{"formula": "Ba1 Cl2 O8", "sg": "Fddd", "xc": "r²SCAN+rVV10", "formation energy [eV per atom]": -0.82, "experiment": "Ba1 Cl2 O8 (phase not stated): formation enthalpy = -809.8 kJ/mol (298 K)"}
{"formula": "CoPdP", "sg": "P4/nmm", "xc": "r²SCAN", "formation energy [eV per atom]": -0.53}
{"formula": "As1 Sb1 Zn1", "sg": "R3m", "xc": "r²SCAN+rVV10", "formation energy [eV per atom]": 0.15}
{"formula": "Cs₂SnAs₂ (cesium tin arsenide)", "sg": "Ibam", "xc": "r²SCAN+rVV10", "formation energy [eV per atom]": -0.60}
{"formula": "Ca₃HgO₄ (calcium mercury oxide)", "sg": "Pmmn", "xc": "r²SCAN+rVV10", "formation energy [eV per atom]": -2.46}
{"formula": "Co₂TiGe (cobalt titanium germanide)", "sg": "F4̄3m", "xc": "r²SCAN", "formation energy [eV per atom]": -0.19, "experiment": "Co2TiGe (Fm-3m): formation enthalpy = -237 kJ/mol (give or take 0.039, at 298 K, by direct synthesis calorimetry)"}
{"formula": "Rh-Pd compound Rh₇Pd₆", "sg": "R3̄m", "xc": "r²SCAN", "formation energy [eV per atom]": 0.24}
{"formula": "MgBe₂Te₃ (magnesium beryllium telluride)", "sg": "Cmc2₁", "xc": "r²SCAN+rVV10", "formation energy [eV per atom]": -0.62}